DFT results

tetragonal Pt₉Mn₂Ta (P4/mmm, no. 123) / r²SCAN / maximum atomic magnetic moment μ_max 4.15 μB / saturation magnetization 0.63 T / abs(P(EF)) 21 % / energy gain of the FM state over the most stable alternative spin configuration 5.3 meV per magnetic atom
melilite-type CoSr₂Ge₂O₇ / r²SCAN / maximum atomic magnetic moment μ_max 2.44 μB / saturation magnetization 0.00 T / energy gain of the FM state over the most stable alternative spin configuration -5 meV per magnetic atom; vs measured: ordered moment = 2.81 μB (for Co, 2.5 K, neutron powder diffraction), saturation moment per atom = 0.275 μB (in a saturating field, along c, 1.4 K, pulsed-field magnetization)